First-principles data

When rock-salt HfC [Fm-3m] is calculated with r2SCAN, the elastic constant (C11) is 520 GPa, the elastic constant (C12) is 109 GPa and the elastic constant (C44) is 188 GPa. Experiment gives it a C11 of 500 GPa (B1 NaCl, 298 K), a C12 of 114 GPa (B1 NaCl, 298 K) and a C44 of 180 GPa.